Calculated properties

Calculations on CaCuPd3Zn2 in Fmm2 with GGA-PBEsol yield a mean atomic volume of 15.6 Å³ per atom.

With r²SCAN, we obtain for the barium lutetium oxide Ba3Lu4O9 in R3 a mean atomic volume of 16.3 Å³ per atom. As measured, it has a volume of 16.24 Å³/atom (diffraction).

Calculations on Ga4Cu2P2SeS3 in C2 with GGA-PBEsol yield a mean atomic volume of 19.4 Å³ per atom.

Calculations on Ir6TeS3 in R3 with r²SCAN yield a mean atomic volume of 17.0 Å³ per atom.

With r²SCAN, we obtain for Ag2Y2Te3S in Cm a mean atomic volume of 27.7 Å³ per atom.

With HSE, we obtain for the yttrium silver telluride YAgTe2 in P-3m1 a mean atomic volume of 28.8 Å³ per atom.

Calculations on the niobium vanadium carbide NbV2C2 in R-3m with r²SCAN yield a mean atomic volume of 11.1 Å³ per atom.

With GGA-PBEsol, we obtain for the La-Pt-Pd-Al compound LaPtPdAl2 in P4/nmm a mean atomic volume of 19.2 Å³ per atom.